compound & symmetry & system & theory & result & experiment \\
\hline
BaAs2O4 & R-3m & - & rVV10 & formation enthalpy -1.7 eV/atom & - \\
CoIr3Sb4Se4 & R3, rhombohedral & - & BLYP+U & volume per atom 22 Å3/atom & - \\
post-perovskite GeMgO3 & Cmcm, orthorhombic & (010)-plane biaxial strain: +1% & PBEsol & lowest zone-center optical phonon frequency (negative if imaginary) 120.9 cm-1; direction-averaged optical dielectric constant 4.077; polarization-averaged long-wavelength refractive index 2.019 & unstrained GeMgO3 (phase not stated): refractive index 1.755 (at 589 nm, middle principal value) \\
AlNbO4 & F-43m & - & BEEF-vdW & computed band gap 4.5 eV & - \\
C3HfV2 & P-3m1, trigonal & - & BEEF-vdW & volume per atom 10 Å3/atom & - \\
CdSe2Zn & Cm, monoclinic & - & PBEsol & volume per atom 25 Å3/atom & - \\
AlGa3P3Sb & Pm, monoclinic & using the Ga3AlSbAs3 cell parameters & r2SCAN & average nearest-neighbor distance 2.460 angstrom; mean distance d_avg of the 4 nearest atoms from the P site 2.465 angstrom & - \\
GaS & R-3m & -1% uniaxial strain along [0001] & rev-vdW-DF2 & lowest zone-center optical phonon frequency (negative if imaginary) 73.29 cm-1; Tr(κL)/3 at 300 K 18.87 W/m-K; lattice thermal conductivity perpendicular to the c axis at 300 K 26.72 W/m-K; κL along the c axis at 300 K 3.174 W/m-K; directionally averaged lattice thermal conductivity at 300 K without isotope scattering 19.78 W/m-K & unstrained GaS (P63/mmc): thermal conductivity 10 W/(m K) (single crystal, in the basal plane, 295 K, steady-state heat flow) \\